1. TiPdTe2S2 in No. 10: r2SCAN mean bond length between the Ti site and its 6 nearest neighbours 2.669 angstrom
2. Na3AsSe4 in No. 114: PBEsol hole eff. mass (directional harmonic avg.) 0.787 mₑ
3. BaSrTiSnO6 in No. 216, biaxially strained by -3% in the (001) plane: PET-MAD-S 1.6 (machine-learned potential) strain-induced change in total energy 28.00 meV atom⁻¹, average in-plane stress (tensile positive) -12.18 GPa
4. NbMoSe4, 2D sheet: LDA+SOC density of states within about 0.2 eV of the Fermi energy 0.617 states/eV per atom
5. HfSnSe4 in No. 164, (0001) plane strained biaxially by +1.6%, remaining dimensions unchanged: HSE06@PBE theoretical band-gap energy 1.0 eV
6. Sc2AgSn in F-43m: MACE-MPA-0 (machine-learned potential) (remark: doubtful: the cell is unstable against strain in DFT) C11 33.92 GPa, C12 63.73 GPa, C44 9.71 GPa
7. NiAs-type chromium monotelluride: LDA (remark: doubtful: it includes the strain energy of another functional's geometry) formation energy from the elements 0.3 eV/atom
8. SiGe in No. 8, +1.5% uniaxial strain parallel to [100]: revTPSS theoretical band-gap energy 0.2 eV [expt.: Si0.5Ge0.5 (alloy, amorphous): optical gap = 1.45 eV (film, hydrogenated a-Si,Ge:H, about 50 at.% Ge, glow discharge, Tauc plot)]
9. CsSnBrI2 perovskite in P4/mmm, +0.75% biaxial strain in the (001) plane: r2SCAN strain-induced change in total energy 0.650 meV atom⁻¹, average in-plane stress (tensile positive) 0.335 GPa
10. CsCl-type LaZn in Pm-3m: r2SCAN density of states within about 0.2 eV of the Fermi energy 0.990 states/eV per atom, average electron speed at the Fermi level 3.992 10⁵ m/s
11. MnCoGeSi in No. 4: MACE-MPA-0 (machine-learned potential) (remark: without LO-TO splitting) highest-frequency Γ mode without LO–TO splitting 346 cm^-1
12. In2ClI in Amm2, +1.5% uniaxial strain along [010], other dimensions held: rev-vdW-DF2 average nearest-neighbor distance ⟨dNN⟩ 3.014 angstrom, shortest bond length from I to its first coordination sphere 3.205 angstrom, maximum distance from I to its first-shell neighbors 3.346 angstrom
13. Mn6RuPtC2 in No. 123, lattice fixed to that of Mn6RuPtN2: WC (remark: doubtful) density of states within about 0.2 eV of the Fermi energy 0.707 states/eV per atom, spin polarization near EF 15.21 %, largest on-site spin moment 2.589 μ_B
14. CsRb3H4 in No. 221: PBE theoretical minimum direct energy gap 2.495 eV
15. Li8SnO6 (octalithium stannate) in No. 148, biaxially strained by -1% in the (10-10) plane: rigid-ion Morse (force field) volume per atom 9 Å3/atom [expt.: unstrained Li8SnO6 (R-3): volume = 8.77 Å³/atom (diffraction)]
16. rock salt sodium bromide: PBE (remark: without LO-TO splitting) highest-frequency Γ mode without LO–TO splitting 120 cm^-1 [expt.: NaBr (Fm-3m): highest zone-centre phonon = 135 cm⁻¹ (film, far-infrared transmission)]
17. In2Ga2AlSb5 in No. 160: TPSS (remark: doubtful: it includes the strain energy of another functional's geometry) formation energy from the elements -0.1 eV/atom
18. zeta′-Ag2Ga: r2SCAN density of states within about 0.2 eV of the Fermi energy 0.279 states/eV per atom
19. ScLuO3 in No. 156: PBE volume per atom 12 Å3/atom
20. Cu3Au-type MnPt3, under an applied pressure of 3 GPa: PBE density of states within about 0.2 eV of the Fermi energy 0.809 states/eV per atom, average electron speed at the Fermi level 4.106 10⁵ m/s, spin polarization near EF 24.59 %, largest on-site spin moment 3.783 μ_B [expt.: MnPt3 (Cu3Au type, Pm-3m) at ambient pressure: ordered moment = 3.64 μB (for Mn)]
21. Mg3CdO4 in No. 221, (110) plane strained biaxially by +2%, remaining dimensions unchanged: PBEsol theoretical minimum direct energy gap 2.637 eV
22. Sc2GeSiO7 in No. 8: mBJ conduction-band effective mass 3.01 mₑ
23. InGaAlSb3 in No. 44, +3% shear, axes [010] and [100]: PBEsol average nearest-neighbor distance ⟨dNN⟩ 2.692 angstrom, shortest bond length from Ga to its first coordination sphere 2.666 angstrom, maximum distance from Ga to its first-shell neighbors 2.675 angstrom
24. Ti2InCN2 in No. 8, [100] axis strained by +2%, remaining dimensions unchanged: PBE (remark: doubtful: the average over energy may be far from the value at the Fermi level itself, and can even change the other way) density of states within about 0.4 eV of the Fermi energy 0.296 states/eV per atom